Computed values

hybrid DFT (HSE06) gives LaSr₂Ca₃ in P4/mmm, No. 123 a density of states N(E) averaged over approximately EF ± 0.2 eV of 1.115 states/eV per atom.
DFT (LDA) predicts that Sn₂F₃Br in Cmcm, No. 63 has an average volume per atom of 19 Å3/atom.
DFT (r2SCAN) gives Ga₈NP₇ in P-4m2, No. 115 (on the lattice of Al8NP7) a calculated direct band gap of 0.972 eV.
DD-r2SCANH predicts that BaCaBiBr in R-3m has a calculated band gap Eg of 3.1 eV.
DFT (LDA) predicts that NaAgTe in Cmme, No. 67 has an average volume per atom of 28 Å3/atom.
DFT (r2SCAN) predicts that Pt2Au in P-3m1 has an ab-plane ρ × λ of 5.039 10⁻¹⁶ Ω m² and an out-of-plane (c-axis) ρλ product of 8.288 10⁻¹⁶ Ω m².
PET-OMAD-S (machine-learned potential) predicts that ZrHfAg in P4/nmm, No. 129 (remark: without LO-TO splitting) has a highest optical phonon frequency at Γ of 169 cm^-1.
DFT (PBEsol) gives Ag₂In in C2/c, No. 15 a density of states N(E) averaged over approximately EF ± 0.2 eV of 0.296 states/eV per atom, an orientationally averaged unscreened plasma frequency of 7.686 eV and a direction-averaged ρλ of 10.28 10⁻¹⁶ Ω m².
DFT (PBEsol) gives LiInS₂ in P3m1, No. 156 an average volume per atom of 20 Å3/atom. In the lab, LiInS2 (Pna21) shows a volume of 22.43 Å³/atom (diffraction).
r2SCAN+rVV10 gives FeInF₆ in R-3, No. 148 (remark: not the ground state) a net spin moment of 0.6 μB/atom.
MACE-MPA-0 (machine-learned potential) gives SrInGaSe₄ in I222, No. 23 a heat of formation of -1.0 eV/atom.
DFT (PBEsol) gives CoAl2 in Cmcm (remark: without LO-TO splitting) a highest optical phonon frequency at Γ of 460 cm^-1.